Calculated properties

compound  symmetry  theory  remark  result  expt.
Ag<sub>6</sub>LiF<sub>12</sub>  P-1  HSE  -  theoretical direct gap E<sub>g</sub>^dir 0.55 eV  -
RbN<sub>3</sub> (rubidium azide)  P4/mmm  r²SCANh  -  theoretical direct gap E<sub>g</sub>^dir 5.01 eV; theoretical band gap with SOC 5.01 eV; crystallographic density D<sub>x</sub> 2.71 g cm⁻³; signed distance to the hull of all other phases (positive above) 19 meV/atom  RbN3 (I4/mcm): density = 2.79 g/cm³
SnMnF<sub>6</sub>  R-3  r²SCAN+U  -  theoretical direct gap E<sub>g</sub>^dir 3.01 eV  -
ZnMgTeSe  R3m  HSE  -  theoretical direct gap E<sub>g</sub>^dir 2.45 eV; crystallographic density D<sub>x</sub> 4.41 g cm⁻³; signed distance to the hull of all other phases (positive above) 26 meV/atom  -
ScInB<sub>2</sub>O<sub>6</sub>  R-3  HSE  -  theoretical direct gap E<sub>g</sub>^dir 6.29 eV; theoretical band gap with SOC 5.98 eV  -
LuAl3C3  P63/mmc  r²SCAN  -  theoretical direct gap E<sub>g</sub>^dir 1.48 eV  -
Dy<sub>2</sub>CF<sub>2</sub>  P-3m1  HSE  4f levels left out  theoretical direct gap E<sub>g</sub>^dir 2.05 eV; theoretical band gap with SOC 1.88 eV  -
chalcopyrite cadmium germanium diphosphide  I-42d  HSEsol  -  theoretical direct gap E<sub>g</sub>^dir 1.77 eV; crystallographic density D<sub>x</sub> 4.69 g cm⁻³  band gap = 1.8 eV (chalcopyrite, 298 K), density = 4.48 g/cm³ (chalcopyrite)
Sn<sub>2</sub>TiO<sub>4</sub>  P4<sub>2</sub>/mbc  HSE  -  theoretical direct gap E<sub>g</sub>^dir 2.00 eV; theoretical band gap with SOC 1.95 eV  optical gap = 1.5 eV (roughly, the onset of the photovoltage, at an unstated temperature, by surface photovoltage spectroscopy, on a powder)
VBa<sub>2</sub>Br<sub>6</sub>  P2<sub>1</sub>/c  HSE  -  theoretical direct gap E<sub>g</sub>^dir 4.26 eV  -
Y3AlS6  Pnnm  HSE  -  theoretical direct gap E<sub>g</sub>^dir 1.65 eV; theoretical band gap with SOC 1.62 eV  -
o-trizirconium tetranitride  -  HSE  -  theoretical direct gap E<sub>g</sub>^dir 1.98 eV; theoretical band gap with SOC 1.98 eV  band gap = 1.8 eV (optical absorption); Zr3N4 (cubic (c-Zr3N4), I-43d): band gap = 1.6 eV
RbPbI<sub>3</sub> (rubidium triiodoplumbate)  Pnma  HSE06+D3  -  theoretical direct gap E<sub>g</sub>^dir 3.18 eV; crystallographic density D<sub>x</sub> 5.50 g cm⁻³; signed distance to the hull of all other phases (positive above) -11 meV/atom  -
orthorhombic perovskite barium metatitanate  -  r²SCANh  -  theoretical direct gap E<sub>g</sub>^dir 4.00 eV; theoretical band gap with SOC 3.54 eV; crystallographic density D<sub>x</sub> 5.99 g cm⁻³; signed distance to the hull of all other phases (positive above) -40 meV/atom  BaTiO3 (P4mm): band gap = 3.3 eV (n-type); BaTiO3 (perovskite, P4mm): density = 6.02 g/cm³; BaTiO3 (tetragonal, P4mm): smallest direct gap = 3.13 eV (single crystal, 298 K, from k^2 extrapolation, optical absorption edge)
LaTlSe<sub>2</sub>  R-3m  HSE  -  theoretical direct gap E<sub>g</sub>^dir 2.72 eV  -
K2MgSnTe4  I-42m  HSE  -  theoretical direct gap E<sub>g</sub>^dir 1.78 eV  -
RbInO2  R-3m  r²SCAN  -  theoretical direct gap E<sub>g</sub>^dir 2.94 eV  -
ordered ZnSe<sub>0.25</sub>S<sub>0.75</sub>  P-43m  HSE  -  theoretical direct gap E<sub>g</sub>^dir 3.03 eV  -
InY<sub>3</sub>O<sub>6</sub>  Ia-3  HSEsol  -  theoretical direct gap E<sub>g</sub>^dir 4.05 eV; crystallographic density D<sub>x</sub> 5.63 g cm⁻³; signed distance to the hull of all other phases (positive above) 30 meV/atom  Y1.5In0.5O3 (alloy, Ia-3): band gap = 4.7 eV (film, UV-vis transmission)
Mo<sub>5</sub>Ag<sub>4</sub>O<sub>17</sub>  P-1  HSE  -  theoretical direct gap E<sub>g</sub>^dir 3.32 eV; crystallographic density D<sub>x</sub> 5.05 g cm⁻³; signed distance to the hull of all other phases (positive above) 17 meV/atom  -
chalcopyrite silver gallium ditelluride  -  HSE  -  theoretical direct gap E<sub>g</sub>^dir 1.19 eV; crystallographic density D<sub>x</sub> 5.82 g cm⁻³; signed distance to the hull of all other phases (positive above) -61 meV/atom  band gap = 1.32 eV (chalcopyrite, direct), density = 6.05 g/cm³ (chalcopyrite, X-ray)
Ga<sub>4</sub>SrO<sub>7</sub>  C2/c  r²SCAN0  -  theoretical direct gap E<sub>g</sub>^dir 5.57 eV; theoretical band gap with SOC 5.57 eV; crystallographic density D<sub>x</sub> 4.72 g cm⁻³; signed distance to the hull of all other phases (positive above) 1 meV/atom  -
BeCu<sub>2</sub>SiTe<sub>4</sub>  I-42m  HSEsol  -  theoretical direct gap E<sub>g</sub>^dir 1.12 eV; theoretical band gap with SOC 0.64 eV; crystallographic density D<sub>x</sub> 5.72 g cm⁻³; signed distance to the hull of all other phases (positive above) 16 meV/atom  -
rhombohedral MoLu<sub>6</sub>O<sub>12</sub>  -  HSE  -  theoretical direct gap E<sub>g</sub>^dir 3.49 eV  -